Ni3Ti-type ZrPd3: calculated and measured properties

Lattice constant c: calculated: PBE0 9.264 Å; HSE06 hybrid DFT 9.268 Å; DFT-LDA 9.128 Å; GGA-PBE 9.343 Å; r2SCAN-L 9.332 Å; r2SCAN meta-GGA 9.282 Å; optB88-vdW 9.332 Å; GGA-PBEsol 9.197 Å; SCAN 9.241 Å; OFR2 9.227 Å; r2SCAN0 9.229 Å; revTPSS 9.217 Å; vdW-DF2 9.622 Å; revPBE+D3 9.169 Å | experiment: 9.235 Å; 9.254 Å (TiNi3 type)